First-principles data

compound, symmetry, system, measured, functional, result
LaFe2NiIn6, Pmmn, -, -, DFT-PBE, lattice parameter a 4.453 Å; lattice parameter b 7.648 Å; unit-cell parameter c 12.35 Å
C40 CrSi2, -, -, "a = 4.422, c = 6.351 Å (hexagonal), density = 4910 kg/m³ (C40)", DFT-PBE, lattice parameter a 4.413 Å; unit-cell parameter c 6.372 Å; calculated density 5.014 g/cc; mean NN distance 2.476 Å; minimum distance from Cr to its nearest neighbors 2.478 Å; d_max from Cr to its first coordination shell 2.552 Å
WMoSSe3, -, sheet, -, DFT-PBEsol, lattice parameter a 3.235 Å; lattice parameter b 5.600 Å; mean NN distance 2.456 Å; distance between the outermost atomic planes 3.386 Å
CeNi4Cd, F-43m, -, a = 7.069 Å (diffraction), DFT-PBE, lattice parameter a 7.088 Å; calculated density 9.091 g/cc; mean NN distance 2.637 Å; minimum distance from Cd to its nearest neighbors 2.936 Å; d_max from Cd to its first coordination shell 3.069 Å
Ca4Fe6O13, Fmm2, -, -, PBE+U, lattice parameter a 12.95 Å; lattice parameter b 12.98 Å; unit-cell parameter c 9.156 Å
SrAl2HfO6, R32, at 3 GPa, -, DFT-PBEsol, lattice parameter a 5.229 Å; unit-cell parameter c 12.64 Å; calculated density 6.923 g/cc; mean NN distance 1.944 Å; minimum distance from O to its nearest neighbors 1.844 Å; d_max from O to its first coordination shell 2.048 Å
HfW5N6, P-31m, -, -, DFT-PBE, lattice parameter a 4.990 Å; unit-cell parameter c 5.820 Å; calculated density 15.63 g/cc; mean NN distance 2.199 Å
SnSi3, P3m1, -, -, DFT (LDA), lattice parameter a 3.994 Å; unit-cell parameter c 6.628 Å; calculated density 3.680 g/cc; mean NN distance 2.405 Å; minimum distance from Si to its nearest neighbors 2.349 Å; d_max from Si to its first coordination shell 2.579 Å
KNaCrF5, Cmcm, -, -, PBE+U, lattice parameter a 5.889 Å; lattice parameter b 14.04 Å; unit-cell parameter c 5.926 Å
ZrSe2, P42/nmc, -, "ZrSe2 (hexagonal, P-3m1): density = 5.48 g/cm³", DFT-PBEsol, lattice parameter a 4.589 Å; unit-cell parameter c 6.606 Å; calculated density 5.948 g/cc; mean NN distance 2.671 Å; shortest interatomic distance involving Zr 2.671 Å
Ag12Sn3Sb, Pmm2, +0.8% uniaxial strain along [001], -, DFT (r2SCAN), lattice parameter a 4.799 Å; lattice parameter b 6.034 Å; unit-cell parameter c 10.51 Å; calculated density 9.669 g/cc; mean NN distance 2.953 Å; minimum distance from Sn to its nearest neighbors 2.956 Å
Nb3VCN3, Pmm2, -, -, DFT (r2SCAN), lattice parameter a 3.082 Å; lattice parameter b 4.363 Å; unit-cell parameter c 6.201 Å; calculated density 7.642 g/cc; mean NN distance 2.129 Å